BaSrF$_2$Cl$_2$ in Imma, S$_{\mathrm{Cl}}$ (9-fold site), 1/8 substitution / DFT-PBE / substitutional energy: 3.25 eV
sodium thallide (NaTl), film with its surfaces parallel to the (110) planes, thickness ~8 Å, Pb replacing the outermost Na atoms / DFT (r2SCAN) / calculated energy gap: 0.00 eV
Pb$_6$S$_5$Se in C2/m / DFT (r2SCAN) (remark: doubtful: it includes the strain energy of another functional's geometry) / formation energy from the elements: -0.69 eV per atom
GeSn3 in P2/m, neutral Ge-on-Sn antisite (next to 2 Ge and 2 Sn), 32-atom cell / DFT (LDA) / near-Fermi-level density of states (DOS, window half-width ≈ 0.4 eV): 0.138 states/eV per atom
MnSb$_2$F$_{12}$ in P-1, atomically thin sheet, 1 monolayer / rVV10 / IP: 7.94 eV
ScGaN2 in P3m1, (11-20) surface, 8.4 Å film / DFT-PBE / mean NN distance: 1.975 Å / slab thickness between the outermost nuclei: 7.070 Å / minimum distance between any two atoms: 1.869 Å
ordered Ge$_{0.75}$Si$_{0.25}$ in P3m1 / PW91 (remark: doubtful: it includes the strain energy of another functional's geometry) / formation energy from the elements: 0.05 eV per atom
KCuNb2O6 in R32 / SevenNet-0 (machine-learned potential) / highest Gamma-point phonon wavenumber of the calculated cell: 840.0 1/cm
Ni-Cu-Al compound NiCuAl in I4mm / DFT-PBEsol / lowest ω$_{opt}$(Γ) (< 0 if imaginary): 205.8 1/cm
Co in Fm-3m, (111) surface, 6.0 Å film / DFT-PBEsol / γ$_{surf}$: 2.51 J/m^2 [measured: Co (Fm-3m): mean surface energy 2.282 J/m² (high temperature, near melting point)]
nickel (Ni) in Fm-3m / rSCAN / near-Fermi-level density of states (DOS, window half-width ≈ 0.4 eV): 1.188 states/eV per atom / spin polarization near the Fermi level: -77.74 % / largest local magnetic moment (spin contribution): 0.816 μ_B [measured: ordered moment 0.62 μB (for Ni, neutron scattering)]
cubic K$_2$Sn$_2$O$_3$, Ge$_{\mathrm{Sn}}$, 1/8 substitution / DFT-PBEsol / substitutional energy: -0.08 eV
Pd-Ni compound Pd$_2$Ni$_3$ in C2/m / DFT-PBEsol / mean atomic volume: 12.2 Å³ per atom
cadmium tin antimonide (CdSnSb$_2$) in P3m1, (11-20) surface, 9.2 Å slab / DFT (LDA) / electron affinity (EA): 4.53 eV
hafnium tetrachloride (HfCl$_4$) in P2/c / PBE+D3(BJ) / formation energy from the elements: -1.96 eV per atom [measured: formation enthalpy -237 kcal/mol (298 K)]
La$_2$TeI$_2$ in R-3m, atomically thin sheet, number of layers: 2 / revPBE+D3(BJ) / workfunction: 3.71 eV
SnGe$_2$C$_3$ (010) surface in Imm2, 20.0 Å thick hydrogen-passivated film / HSE06@PBE / calculated minimum direct band gap: 2.406 eV
In3P2As in I-4m2 / DFT-PBE / mean atomic volume: 27.3 Å³ per atom
L10 NiFe (101) surface, 4.1 Å slab / DFT-PBE / γ$_{surf}$: 2.14 J/m^2
tungsten titanium oxide (WTiO$_4$) in Cmmm, (010) surface, 13.9 Å slab / PET-MAD-S 1.6 (machine-learned potential) / γ$_{surf}$: 0.93 J/m^2
chromium trifluoride (CrF$_3$) in R-3c, (10-10) surface, 7.1 Å slab / AM05 / electron affinity (EA): 5.86 eV
HfZrTi$_2$NbN$_5$ in Imm2 / MACE-MPA-0 (machine-learned potential) / bulk elastic modulus: 262 GPa
HInO$_2$ in Pmn2$_1$, V$_{\mathrm{O}}$[0] (site 2 of 2), relative to the pure elements, supercell of 32 atoms / vdW-DF2 (remark: doubtful: it includes the strain energy of another functional's geometry) / formation enthalpy: 4.01 eV
M'-yttrium tantalate, Y$_{\mathrm{Ta}}$[0], relative to the pure elements, supercell of 24 atoms / DFT-PBE / formation enthalpy: 4.14 eV